Task: estimate the PET-OMat-S (machine-learned potential) result for α-MnS (space group Fm-3m) (remark: not the ground state).
Answer: longitudinal speed of sound in a polycrystal 5.286 km/s, transverse speed of sound in a polycrystal 3.316 km/s and elastic Debye temperature 437.2 K
In the lab, it shows a Debye temperature of 420 K (NaCl structure, from elastic constants, from measured elastic constants).

Q: What does DFT (PBE) give for ordered MnS$_{0.5}$Te$_{0.5}$ (space group P$\bar{6}$m2, #187) (+2.4% shear strain between [11-20] and [0001])?
A: The largest spin moment on one atom is 3.926 μB, the energy relative to the unstrained cell is 0.500 meV/atom and the shear stress is 0.340 GPa.

Task: estimate the MACE-MPA-0 (machine-learned potential) result for AgInFe2Te4 (space group I-42m) (+1.5% biaxial strain in the (001) plane).
Answer: volume 32 Å³ per atom

Task: estimate the PBEsol+D3(BJ) result for ZnO (space group F-43m) (-2% biaxial strain in the (111) plane) (remark: without LO-TO splitting).
Answer: highest zone-center phonon frequency 438 cm⁻¹
Experiment gives ZnO (P63mc) a highest zone-centre phonon of 552 cm⁻¹ (the silent B1 mode, at 10 K, by inelastic neutron scattering, on a single crystal).

Task: estimate the DFT (PBE) result for Bi1 O2 S1 Sc1 (space group I4mm, #107).
Answer: mean electron effective mass 0.49 electron masses

Task: estimate the MACE-MPA-0 (machine-learned potential) result for ordered Nb$_{0.8}$Ta$_{0.2}$N (space group I4/mmm, #139).
Answer: elastic constant C44 41.35 GPa, Poisson's ratio (Hill average) 0.381, longitudinal speed of sound in a polycrystal 6.648 km/s, transverse speed of sound in a polycrystal 2.911 km/s and elastic Debye temperature 439.3 K

Task: estimate the PET-OMat-S (machine-learned potential) result for Cd4 S1 Se1 Te2 (space group Pm, #6).
Answer: shear modulus (Hill average) 13.68 GPa and Young's modulus (Hill average) 36.84 GPa

Q: What does PET-OMat-S (machine-learned potential) give for GaAl4Sb5 (space group Cm) (+2.4% biaxial strain in the (100) plane, other dimensions held)?
A: The energy relative to the unstrained cell is 11.71 meV/atom and the mean in-plane stress, positive in tension is 2.468 GPa.

Task: estimate the WC result for AlBN2 (space group P3m1).
Answer: volume 8 Å³ per atom

Task: estimate the DFT-LDA result for hexagonal-diamond germanium (+3.6% biaxial strain in the (0001) plane, other dimensions held).
Answer: energy relative to the unstrained cell 30.21 meV/atom and mean in-plane stress, positive in tension 5.653 GPa

Q: What does DFT (PBEsol) give for barium nickel tungstate (Ba$_2$NiWO$_6$) (space group Fm$\bar{3}$m, #225)?
A: The volume is 13 Å³ per atom.
Measurements on it find a volume of 13.12 Å³/atom (diffraction).

Q: What does r2SCAN meta-GGA give for an atomically thin sheet of Re1 Se4 V1 (on the lattice of VReS4)?
A: The mean electron effective mass is 0.50 electron masses.

Task: estimate the PET-MAD-S 1.6 (machine-learned potential) result for C3 Ge1 Ta4 (space group P$\bar{4}$3m, #215).
Answer: volume 16 Å³ per atom

Task: estimate the SevenNet-0 (machine-learned potential) result for ordered In$_{1.5}$Al$_{0.5}$O$_3$ (space group R3, #146).
Answer: bulk modulus 160 GPa

Q: What does SevenNet-0 (machine-learned potential) give for Fe1 Ni3 (space group Pmmm, #47)?
A: The formation energy is 0.0 eV per atom.

Q: What does MACE-MPA-0 (machine-learned potential) give for Al1 C1 Hf1 Nb1 (space group P$\bar{6}$m2, #187) (P-6m2 order with 0% unlike pairs)?
A: The energy relative to the P-3m1 order is -1.168 meV/atom.

Task: estimate the SevenNet-l3i5 (machine-learned potential) result for C6 Si5 Sn1 (space group Cm, #8).
Answer: formation energy 0.0 eV per atom

Q: What does DFT (PBE) give for Au1 Pd2 Sn1 (space group Ama2, #40)?
A: The density of states within about 0.2 eV of the Fermi level is 0.475 states/eV per atom.

Task: estimate the DFT (PBE) result for Fe1 Ir1 Pt2 (space group Fm$\bar{3}$m, #225).
Answer: density 17.78 g/cm³, mean distance to the nearest neighbour 2.685 Å, lattice constant a 6.201 Å and mean distance from the Pt site to its 8 nearest neighbours 2.685 Å

Q: What does WC give for ordered Hf$_{0.5}$Zr$_{0.5}$O$_2$ (space group Pc, #7) (remark: doubtful: it includes the strain energy of another functional's geometry)?
A: The formation energy is -3.7 eV per atom.

Task: estimate the BLYP result for wurtzite SiGe (space group P63mc) (+2.4% uniaxial strain along [11-20]).
Answer: volume 24 Å³ per atom

Task: estimate the WC+SOC result for L12 Pt$_3$Zn.
Answer: computed band gap 0.0 eV

Task: estimate the MACE-MPA-0 (machine-learned potential) result for B2 IrAl (space group Pm-3m) (-3% uniaxial strain along [111], other dimensions held).
Answer: lowest optical phonon at the zone centre (negative if imaginary) 268.9 cm⁻¹

Task: estimate the PBE0@PBE result for Zn3S2Se (space group Imm2) (-3% biaxial strain in the (010) plane, other dimensions held).
Answer: computed smallest direct gap 3.849 eV

Q: What does RPBE give for ordered Rb$_{0.6}$Na$_{0.4}$Br (space group I4/mmm, #139) (+1.5% biaxial strain in the (001) plane)?
A: The hole mass (harmonic mean over directions) is 2.198 m_e, the energy relative to the unstrained cell is 1.521 meV/atom and the mean in-plane stress, positive in tension is 0.381 GPa.

Task: estimate the PET-OMAD-S (machine-learned potential) result for tetragonal BaTiO3 (space group P4mm).
Answer: volume 13 Å³ per atom
Measurements on it find a volume of 12.85 Å³/atom (diffraction).

Q: What does LAK give for InGaSe3 (space group Cm) (remark: doubtful: it includes the strain energy of another functional's geometry)?
A: The formation energy is -0.5 eV per atom.

Q: What does rev-vdW-DF2 give for ordered W$_{0.25}$Mo$_{0.75}$Se$_2$ (space group P$\bar{6}$m2, #187) (+0.5% biaxial strain in the (0001) plane)?
A: The lattice constant a is 3.319 Å, the lattice constant c is 26.02 Å, the density is 7.383 g/cm³, the mean distance to the nearest neighbour is 2.544 Å, the shortest distance from Mo to its first shell of neighbours is 2.543 Å and the longest distance from Mo to its first shell of neighbours is 2.543 Å.

Task: estimate the DFT-LDA result for zinc silicon nitride (ZnSiN$_2$) (space group P$\bar{6}$m2, #187).
Answer: volume 11 Å³ per atom

Task: estimate the DFT-LDA result for GeH4 (space group Cmcm).
Answer: volume 8 Å³ per atom

Task: estimate the DFT (PBE) result for NbAlC2 (space group P4/mmm).
Answer: density of states within about 0.2 eV of the Fermi level 0.245 states/eV per atom, mean Fermi velocity 4.748 10⁵ m/s, shear modulus (Hill average) 156.4 GPa, Young's modulus (Hill average) 388.3 GPa, elastic constant C11 485.4 GPa and elastic constant C12 153.3 GPa

Task: estimate the rigid-ion Morse (force field) result for strontium titanate (SrTiO$_3$) (space group P6$_3$/mmc, #194) (+1.2% biaxial strain in the (0001) plane).
Answer: energy relative to the unstrained cell 3.472 meV/atom and mean in-plane stress, positive in tension 3.612 GPa